Simulation summary

Formula & Symmetry & Case & Theory & Computed band gap [eV] & measured \\
\hline
La4PdIrSn8 & Cm & - & PBEsol & 0.0 & - \\
C10H10O4S2 & P-1 & at 8 GPa & HSE06+D3 & 3.5 & - \\
chalcopyrite silver aluminium diselenide & - & - & WC & 1.0 & band gap 2.55 eV \\
TiSe2 & Pbcn & on the lattice of PbSe2 & HSE06 & 1.2 & unstrained TiSe2 (P-3m1): band gap 0.07 eV \\